* ilmenite-type lithium tantalate: vdW-DF-cx min. optical phonon freq. at Γ (imag. as negative) 120.8 cm⁻¹
* monoclinic MnVNP (space group No. 9), +0.8% biaxial strain in the (001) plane: rev-vdW-DF2 (remark: doubtful: the average over energy may be far from the value at the Fermi level itself, and can even change the other way) density of states within about 0.4 eV of the Fermi energy 0.798 states/eV per atom
* monoclinic LaLuTa2O8 (space group No. 5), -3.6% biaxial strain in the (100) plane: GGA-PBEsol calculated direct gap E_g,dir 3.870 eV
* tetragonal InCuO (space group No. 93): GGA-PBE density of states within about 0.4 eV of the Fermi energy 0.308 states/eV per atom
* cubic CsPbBr3 (space group Pm-3m), +2% uniaxial strain along [110], other dimensions held: GGA-PBEsol avg. NN distance r_NN 3.196 angstrom, distance from bromine to the closest atom in its first coordination shell 2.941 angstrom, d_max from Br to its first coordination shell 2.970 angstrom
* orthorhombic ZrTi2VC4 (space group No. 47): vdW-DF-cx density of states within about 0.2 eV of the Fermi energy 0.311 states/eV per atom
* tetragonal Zr2NS (space group No. 123): SevenNet-0 (machine-learned potential) min. optical phonon freq. at Γ (imag. as negative) -157.9 cm⁻¹
* cubic Sr2HfPbO6 (space group No. 225): GGA-PBE min. optical phonon freq. at Γ (imag. as negative) -181.5 cm⁻¹, ε_∞ (isotropic average) 4.772, n_avg (long-wavelength limit, mean over directions) 2.184, birefringence Δn (n_e − n_o) 0.000
* trigonal PbZnNCl (space group No. 156), -1.5% biaxial strain in the (0001) plane: rev-vdW-DF2 hole eff. mass (directional harmonic avg.) 1.103 mₑ, strain-induced change in total energy 3.624 meV per atom, direction-averaged in-plane stress σ_ip (positive for tension) -1.457 GPa
* ScInN2 (space group P-3m1): PET-MAD-S 1.6 (machine-learned potential) heat of formation -1.08 eV atom⁻¹
* orthorhombic SnSi3O8 (space group No. 65), +2.4% uniaxial strain along [100], other dimensions held: HSE06@PBE calculated direct gap E_g,dir 5.118 eV
* Mn2SbFeO6 (space group P21/c): PBE+U cell parameter a 5.309 angstrom, unit-cell parameter b 5.453 angstrom, unit cell dimension c 9.347 angstrom, angle β between the conventional lattice vectors a and c 124.1 ° [measured: a = 5.234, b = 5.389 Å (X-ray and neutron diffraction, on the paper's own axes)]
* β-molybdenum digermanide: RPBE density of states within about 0.2 eV of the Fermi energy 0.258 states/eV per atom, average v_F 3.819 10⁵ m/s, relative energy E_rel (reference: Pnma structure) 20.75 meV per atom
* orthorhombic In2GaN2As (space group No. 44): GGA-PBEsol (remark: doubtful) θ_D^el 350.1 K
* cubic boron nitride (space group No. 216): GGA-PBEsol ε_∞ (isotropic average) 4.632 [measured: electronic permittivity = 4.5 (cubic, 300 K)]
* tetragonal PtNi6Al (space group No. 123): PET-OMat-S (machine-learned potential) volume 11.7 Å^3/atom
* NbSTe (space group P63mc): PBE+D3(BJ) crystal density 6.307 g/cm³, avg. NN distance r_NN 2.573 angstrom, cell parameter a 3.462 angstrom, unit cell dimension c 12.81 angstrom, mean distance between the niobium site and the 6 closest atoms 2.631 angstrom
* orthorhombic ScSn2BiO6 (space group No. 44): SevenNet-0 (machine-learned potential) min. optical phonon freq. at Γ (imag. as negative) -70.07 cm⁻¹
* trigonal Zn2SSe (space group No. 156), at 1 GPa: Stillinger-Weber (force field) volume 21.2 Å^3/atom
* GeBiSbTe4, 2D sheet: MACE-MPA-0 (machine-learned potential) heat of formation -0.17 eV atom⁻¹
* tetragonal Cs2CuSbF6 (space group No. 123): GGA-PBEsol volume 19.4 Å^3/atom
* zinc-blende SiGe: Tersoff (force field) G_VRH 56.96 GPa, VRH Young's modulus 140.1 GPa, relative energy E_rel (reference: Imm2 structure) 2.63 meV per atom, polycrystalline Poisson's ratio ν (Hill average) 0.230, empirically estimated Vickers hardness 8.601 GPa, longitudinal sound speed in the polycrystalline material 6.424 km/s
* trigonal YAl3N4 (space group No. 156): PET-OMat-S+D3(BJ) (machine-learned potential) volume 12.1 Å^3/atom
* cubic lithium niobate: GGA-PBEsol G_VRH 100.5 GPa, VRH Young's modulus 257.6 GPa, C11 442.1 GPa, C12 73.54 GPa, C44 65.37 GPa [measured: LiNbO3 (R3c): shear modulus = 68 GPa, Young's modulus = 170 GPa]
* monoclinic Pt3Ni5Ge3Si5 (space group No. 6): SevenNet-l3i5 (machine-learned potential) G_VRH 43.30 GPa, VRH Young's modulus 119.1 GPa
* HfZr2N3 (space group P2/m): MACE-MPA-0 (machine-learned potential) heat of formation -1.77 eV atom⁻¹
* rhombohedral Hf2CB (space group No. 166): PET-OMAD-S (machine-learned potential) volume 13.0 Å^3/atom
* SiC (space group P3m1): GGA-PBE heat of formation 0.19 eV atom⁻¹ [measured: SiC (phase not stated): formation enthalpy = -62.76 kJ/mol, or -0.32523 eV/atom (298 K)]
* monoclinic CoPt2NiV4 (space group No. 6): GGA-PBE crystal density 11.09 g/cm³, avg. NN distance r_NN 2.566 angstrom, cell parameter a 4.652 angstrom, unit-cell parameter b 4.257 angstrom, unit cell dimension c 5.379 angstrom, angle β between the conventional lattice vectors a and c 90.42 °
* rhombohedral Mg4CdTe5 (space group No. 160): MACE-MPA-0 (machine-learned potential) heat of formation -0.82 eV atom⁻¹
* tetragonal RuNiGe2 (space group No. 123), +3% biaxial strain in the (001) plane: GGA-PBE cell parameter a 3.145 angstrom, unit cell dimension c 5.632 angstrom, crystal density 9.095 g/cm³, avg. NN distance r_NN 2.616 angstrom, distance from germanium to the closest atom in its first coordination shell 2.600 angstrom, d_max from Ge to its first coordination shell 3.145 angstrom
* monoclinic Ge8SSe7 (space group No. 8), +0.8% biaxial strain in the (001) plane: HSE06@PBE calculated bandgap 1.40 eV